orthorhombic SrZrO$_3$ (strontium zirconium trioxide) [Imma] was studied in vdW-DF, where its E$_f$ equals -3.6 eV atom⁻¹. When SrZrO3 (Pnma) is measured, the formation enthalpy is -1767.3 kJ/mol (298 K). CrGa4 [Immm] was studied in DFT-PBEsol (remark: not the ground state), where its E$_f$ equals 0.1 eV atom⁻¹. orthorhombic Mg$_4$H$_7$F [Amm2] was studied in rSCAN (remark: doubtful: it includes the strain energy of another functional's geometry), where its E$_f$ equals -0.7 eV atom⁻¹. 4H-carborundum (initial structure: P63mc) was studied in PBE+D3 (remark: doubtful: it includes the strain energy of another functional's geometry), where its E$_f$ equals -0.4 eV atom⁻¹. As measured, it has a formation enthalpy of -66.6 kJ/mol (4H). trigonal SnCuAg$_2$ [P3m1] was studied in WC (remark: doubtful: it includes the strain energy of another functional's geometry), where its E$_f$ equals 0.2 eV atom⁻¹. Within vdW-DF-cx, tetragonal ordered Mg$_{0.4}$Cd$_{0.6}$O [I-4m2] is found to have an E$_f$ of -1.8 eV atom⁻¹. Within DFT-PBEsol, monoclinic Ir$_2$PdPtSi$_4$ [Pm] (remark: doubtful: it includes the strain energy of another functional's geometry) is found to have an E$_f$ of -0.7 eV atom⁻¹. tetragonal BiPbPd [I4mm] was studied in optB88-vdW, where its E$_f$ equals -0.1 eV atom⁻¹. hexagonal Au$_6$CTe [P-6m2] was studied in PBE+rVV10L (remark: doubtful: it includes the strain energy of another functional's geometry), where its E$_f$ equals 0.8 eV atom⁻¹. Within SevenNet-0+D3(BJ) (machine-learned potential), orthorhombic HfAl$_2$SrO$_6$ [Imm2] is found to have an E$_f$ of -3.2 eV atom⁻¹. Within SevenNet-l3i5 (machine-learned potential), cubic MnTiLa$_2$S$_6$ [Fm-3m] is found to have an E$_f$ of -1.5 eV atom⁻¹. Within DFT-PBE, cubic BiPbAu$_4$ [F-43m] is found to have an E$_f$ of -0.1 eV atom⁻¹. tetragonal NbHfPb$_2$O$_6$ [P4/mmm] was studied in DFT-PBEsol, where its E$_f$ equals -2.3 eV atom⁻¹. hexagonal Ni$_{12}$Ca$_2$As$_4$P$_3$ [P-6] was studied in DFT-PBE, where its E$_f$ equals -0.6 eV atom⁻¹. Within DFT-r2SCAN, tetragonal TaPb$_2$ScO$_6$ [P4/mmm] (Pmmm prior to relaxation) is found to have an E$_f$ of -2.6 eV atom⁻¹. Within PET-OMAD-S (machine-learned potential), vacancy-ordered double perovskite cesium hexabromostannate(IV) is found to have an E$_f$ of -1.4 eV atom⁻¹. Within DFT-PBE, a free-standing 2D crystal of ScSbTe$_3$ is found to have an E$_f$ of -0.7 eV atom⁻¹. Within PET-OMAD-S (machine-learned potential), tetragonal Nb$_2$Ta$_2$TiN$_5$ [I4/mmm] is found to have an E$_f$ of -1.3 eV atom⁻¹. orthorhombic Hf$_3$Si$_3$N$_8$ [Imm2] was studied in DFT-PBE (remark: doubtful: it includes the strain energy of another functional's geometry), where its E$_f$ equals -1.1 eV atom⁻¹. LuTaO4 [I-4m2] was studied in DFT-r2SCAN (remark: doubtful: it includes the strain energy of another functional's geometry), where its E$_f$ equals -3.6 eV atom⁻¹. CsRbAl2Cl6 [F-43m] was studied in DFT-PBEsol, where its E$_f$ equals -1.6 eV atom⁻¹. Within DFT-r2SCAN, orthorhombic AlB$_6$N$_7$ [Fmm2] (remark: doubtful: it includes the strain energy of another functional's geometry) is found to have an E$_f$ of -1.2 eV atom⁻¹. Within DFT (LDA), Mg2Cu3Au [R-3m] is found to have an E$_f$ of -0.3 eV atom⁻¹. Within revTPSS, orthorhombic ordered Zr$_{0.5}$Ti$_{0.5}$O$_2$ [Pmmn] (remark: doubtful: it includes the strain energy of another functional's geometry) is found to have an E$_f$ of -3.1 eV atom⁻¹. In the lab, Zr0.5Ti0.5O2 (alloy, Pbcn) shows a formation enthalpy of -3.497 eV/atom (298 K, oxide-melt solution calorimetry).